Within PBEsol, AlLaYZn (F$\bar{4}$3m) is found to have an elastic stiffness coefficient c$_{44}$ of 49.78 GPa, a directionally averaged bare plasma frequency of 3.022 eV, a product of resistivity and electron mean free path, averaged over directions of 19.08 10⁻¹⁶ Ω m², a Poisson's ratio ν$_H$ in the Hill approximation of 0.259, a polycrystalline longitudinal elastic wave velocity v$_l$ of 4.350 km s⁻¹ and a S-wave velocity of the polycrystalline material of 2.481 km s⁻¹.
Mg$_5$SSe$_4$ (R3m) was studied in PET-OMat-S (machine-learned potential), where its elastic stiffness coefficient c$_{44}$ equals 13.61 GPa, its Poisson's ratio ν$_H$ in the Hill approximation equals 0.346, its polycrystalline longitudinal elastic wave velocity v$_l$ equals 4.755 km s⁻¹, its S-wave velocity of the polycrystalline material equals 2.307 km s⁻¹ and its θ$_D$ from elastic constants equals 260.0 K.
Experiment gives MgTiO3 (R-3) a longitudinal speed of sound of 8.38 km/s (ilmenite structure, polycrystal), a transverse speed of sound of 4.49 km/s (ilmenite structure, polycrystal) and a Debye temperature of 687 K (from elastic constants, from the density and sound velocities measured by Liebermann). geikielite (magnesium titanate) (R$\bar{3}$) was studied in PBEsol, where its elastic stiffness coefficient c$_{44}$ equals 82.39 GPa, its Poisson's ratio ν$_H$ in the Hill approximation equals 0.281, its polycrystalline longitudinal elastic wave velocity v$_l$ equals 8.686 km s⁻¹, its S-wave velocity of the polycrystalline material equals 4.795 km s⁻¹ and its θ$_D$ from elastic constants equals 733.5 K.
Ag$_3$Te$_4$V (P$\bar{4}$3m) was studied in HISS, where its elastic stiffness coefficient c$_{44}$ equals 6.29 GPa, its Poisson's ratio ν$_H$ in the Hill approximation equals 0.306, its polycrystalline longitudinal elastic wave velocity v$_l$ equals 2.301 km s⁻¹, its S-wave velocity of the polycrystalline material equals 1.217 km s⁻¹ and its θ$_D$ from elastic constants equals 124.4 K.
HfW2C3 (P-3m1) was studied in SevenNet-l3i5 (machine-learned potential), where its elastic stiffness coefficient c$_{44}$ equals 88.48 GPa, its Poisson's ratio ν$_H$ in the Hill approximation equals 0.378, its polycrystalline longitudinal elastic wave velocity v$_l$ equals 5.499 km s⁻¹, its S-wave velocity of the polycrystalline material equals 2.433 km s⁻¹ and its θ$_D$ from elastic constants equals 366.5 K.
Al$_2$InN$_4$Sc (P$\bar{4}$m2) was studied in PET-OMat-S+D3(BJ) (machine-learned potential), where its elastic stiffness coefficient c$_{44}$ equals 83.22 GPa, its Poisson's ratio ν$_H$ in the Hill approximation equals 0.319, its polycrystalline longitudinal elastic wave velocity v$_l$ equals 7.538 km s⁻¹, its S-wave velocity of the polycrystalline material equals 3.887 km s⁻¹ and its θ$_D$ from elastic constants equals 557.5 K.
CdCuPt$_2$ (P4mm) was studied in PET-OMAD-S (machine-learned potential), where its elastic stiffness coefficient c$_{44}$ equals 72.43 GPa, its Poisson's ratio ν$_H$ in the Hill approximation equals 0.352, its polycrystalline longitudinal elastic wave velocity v$_l$ equals 3.929 km s⁻¹, its S-wave velocity of the polycrystalline material equals 1.880 km s⁻¹ and its θ$_D$ from elastic constants equals 255.4 K.
Within PET-OMat-S (machine-learned potential), IrNaS$_2$ (R3m) is found to have an elastic stiffness coefficient c$_{44}$ of 11.20 GPa, a Poisson's ratio ν$_H$ in the Hill approximation of 0.316, a polycrystalline longitudinal elastic wave velocity v$_l$ of 4.239 km s⁻¹, a S-wave velocity of the polycrystalline material of 2.199 km s⁻¹ and a θ$_D$ from elastic constants of 277.4 K.
Within MACE-MPA-0 (machine-learned potential), AgGeP$_2$ (I$\bar{4}$2d) is found to have an elastic stiffness coefficient c$_{44}$ of 27.59 GPa, a Poisson's ratio ν$_H$ in the Hill approximation of 0.351, a polycrystalline longitudinal elastic wave velocity v$_l$ of 4.298 km s⁻¹, a S-wave velocity of the polycrystalline material of 2.062 km s⁻¹ and a θ$_D$ from elastic constants of 248.4 K.
BaCaSe$_2$ (R$\bar{3}$m) was studied in PET-OMAD-S (machine-learned potential), where its elastic stiffness coefficient c$_{44}$ equals 34.47 GPa, its Poisson's ratio ν$_H$ in the Hill approximation equals 0.253, its polycrystalline longitudinal elastic wave velocity v$_l$ equals 4.077 km s⁻¹, its S-wave velocity of the polycrystalline material equals 2.344 km s⁻¹ and its θ$_D$ from elastic constants equals 249.3 K.
In the lab, BaTiO3 (P4mm) at ambient pressure shows a Poisson's ratio of 0.3 (ceramic, approximate value), a longitudinal speed of sound of 5.47 km/s (thickness mode of piezoelectric plate) and a transverse speed of sound of 3.16 km/s (ceramic, poled, 90° cut to poling axis). rhombohedral barium titanate (R3m) (at p = 15 GPa) was studied in PET-OMAD-S (machine-learned potential), where its elastic stiffness coefficient c$_{44}$ equals 135.2 GPa, its Poisson's ratio ν$_H$ in the Hill approximation equals 0.255, its polycrystalline longitudinal elastic wave velocity v$_l$ equals 7.949 km s⁻¹, its S-wave velocity of the polycrystalline material equals 4.559 km s⁻¹ and its θ$_D$ from elastic constants equals 665.2 K.
CoIn$_2$ (I4/mcm) was studied in PBEsol, where its elastic stiffness coefficient c$_{44}$ equals 44.12 GPa, its directionally averaged bare plasma frequency equals 5.361 eV, its basal-plane Drude plasma energy ħω_p equals 5.897 eV, its intraband plasma energy for polarisation parallel to the c axis equals 4.084 eV, its product of resistivity and electron mean free path, averaged over directions equals 9.716 10⁻¹⁶ Ω m² and its resistivity–mean free path product in the basal plane equals 7.923 10⁻¹⁶ Ω m².